First-principles data

Crystal & Space group & expt. & Functional & Calculated band gap [eV] \\
\hline
HfTi2Cr3Ge3 & Amm2 & - & DFT (PBEsol) & 0.0 \\
BSc3Sn4 & P2221, No. 17 & - & DFT (r2SCAN) & 0.0 \\
ordered Sn0.25Ge0.75Te & R3m, No. 160 & - & hybrid DFT (HSE06) & 0.2 \\
Cl6HgRe & P3112, No. 151 & - & hybrid DFT (HSE06) & 2.5 \\
HgIn2Te4 & R-3m, No. 166 & HgIn2Te4 (I-4): band gap = 0.86 eV & optB86b-vdW & 0.0 \\
OSZr & P-62m, No. 189 & - & hybrid DFT (HSE06) & 1.3 \\
CoGeNi4O8 & F-43m, No. 216 & - & hybrid DFT (HSE06) & 1.5 \\
CuMo2PtS6 & C2, No. 5 & - & r2SCAN+rVV10 & 0.0 \\